Computed values

Crystal, Symmetry, System, lab value, Functional, Remark, Work function [eV]
Nb1 O4 W1, Cmmm, "(010) surface plane, 14.2 Å film", -, PBE, -, 4.9
HfW, Cmmm, "(100) surface, 10.0 Å film", -, LDA, -, 3.9
C (carbon), R-3m, "isolated sheet, 2 layers", "C (graphene, P63/mmc): work function = 4.6 eV (monolayer)", optB86b-vdW, doubtful, 4.4
Sr2NiWO6, I4/m, "(100) surface, 8.4 Å film", -, PBE, not the ground state, 5.0
C1 N1 Ta1 Ti1, R3m, "(11-20) surface plane, 7.7 Å film", -, PBEsol, -, 3.7
monoclinic CoGe, C2/m, "(100) surface, 11.3 Å film", -, PBEsol, -, 4.6
Co1 Fe1 Ni1, I4mm, "(100) surface plane, 4.9 Å film", -, PBEsol, -, 4.5
Cu2 Si2 Th1, I4/mmm, "(100) surface plane, 8.2 Å film", -, LDA, -, 4.3
Al3 Co1 Ni2, P-3m1, "(10-10) surface plane, 14.0 Å film", -, PBE, -, 4.2
HfTaSi, Ima2, "(010) surface, 12.6 Å film", -, r2SCAN, -, 3.5
ordered HfSe₀.₂₅S₀.₇₅Te, -, isolated sheet, -, PBE, doubtful, 4.6
TiC (titanium(IV) carbide), -, "slab cut parallel to the (001) plane, about 13 Å thick, with Nb for the outermost Ti", -, PBE, -, 3.5
Al3 Nb1 Ti2, P-3m1, "(10-10) surface plane, 11.7 Å film", -, PBEsol, -, 4.1
alpha-tungsten diphosphide, -, "(100) surface plane, 11.1 Å film", -, vdW-DF2, -, 4.7
Co2 Fe2 Ni1 Pt1, P4/mmm, "(110) surface plane, 4.1 Å film", -, PBE, -, 4.8
Au1 In1 Sn1, R-3m, "(0001) surface plane, 15.3 Å film", -, PBE+D3, -, 4.1